MgHgSn2P4 in I-4, -0.8% uniaxial strain along [001] by LAK -> calculated band gap 1.35 eV
ZrC in P6/mmm, on the lattice of ZrO by HSE06 -> calculated band gap 0.00 eV
Zr2CuSb3 in P-4m2 by r2SCAN-L -> calculated band gap 0.00 eV
Ag4Al3 in Immm by vdW-DF-cx -> calculated band gap 0.00 eV
Cu2SnS3 in Imm2, +2% biaxial strain in the (001) plane by HISS (remark: doubtful) -> calculated band gap 1.09 eV
ScLaAgCu in F-43m by r2SCAN -> calculated band gap 0.00 eV
Mg3Pb2HgS6 in P3m1 by LDA (VWN) -> calculated band gap 1.10 eV
Na2SnGeCl6 in R3, -1.5% uniaxial strain along [1-100], other dimensions held by GLLB-SC -> calculated band gap 5.70 eV
MgCd3S2Se2 in R-3m by LDA -> calculated band gap 0.00 eV
wurtzite MgTe, +4.5% shear strain between [11-20] and [0001] by M06-HF -> calculated band gap 7.42 eV [experiment: unstrained MgTe (β, wurtzite, P63mc): band gap = 3.49 eV (direct)]
Lu2AsBi in R-3m, on the lattice of La2AsBi by HSE06 -> calculated band gap 0.00 eV
Na2AgRhCl6 in R3 by DD-r2SCANH -> calculated band gap 4.96 eV
ordered Cs0.5Rb0.5Br in P-6m2, 3 + 3 superlattice by PBEsol -> calculated band gap 3.90 eV
WIr2Ga in P4/mmm, on the lattice of TaIr2Ga by BEEF-vdW -> calculated band gap 0.00 eV
Fe3PtB2 in Fmm2 by HISS -> calculated band gap 0.00 eV
defect chalcopyrite CdAl2Te4 by HSE06 -> calculated band gap 2.50 eV
MoRuRhPt in Pmmm by PBEsol -> calculated band gap 0.00 eV
CdHgZnTe3 in P3m1 by M08-HX (remark: doubtful: differences from other cells or methods may come from unequal k-meshes, smearings or other settings) -> calculated band gap 3.34 eV
Zr2Nb2CN3 in P4mm by HSE06 -> calculated band gap 0.00 eV
Sn2GeSi9 in P3m1, +2.4% uniaxial strain along [0001] by LDA -> calculated band gap 0.00 eV
PtSBr2 in P21/m by HSE06 -> calculated band gap 2.10 eV
PbCd3Se3Te in Pmm2, -3% biaxial strain in the (010) plane by B3LYP -> calculated band gap 2.38 eV
Zr2Ti2PbAs in I4mm, on the lattice of Zr2Ti2PbSb by WC -> calculated band gap 0.00 eV
CaLu2AlO in P4/mmm by HSE06 -> calculated band gap 0.00 eV
Mo2SSeTe2 in P3m1 by HSE06+D3(BJ) -> calculated band gap 0.46 eV
Sc2S in P-3m1, on the lattice of Sc2Se by HSE06 -> calculated band gap 0.00 eV
CuNiSi4 in R-3m by HSE06 -> calculated band gap 0.00 eV
ordered Sr0.5Ca0.5 in R-3m by LDA -> calculated band gap 0.00 eV
TaMo2S2Se4 in P3m1 by HISS+SOC -> calculated band gap 0.00 eV
Cd2SnGeN4 in I-4, on the lattice of Zn2SnGeN4 by HSE06 -> calculated band gap 1.88 eV
Sn3S4Se2 in P3m1 by HSE06+D3(BJ) -> calculated band gap 1.63 eV
CuGaSeTe in I2_12_12_1 by HSE06 -> calculated band gap 1.22 eV [experiment: CuGaSeTe (I-42d): band gap = 1.5 eV (film, optical transmittance and reflectance)]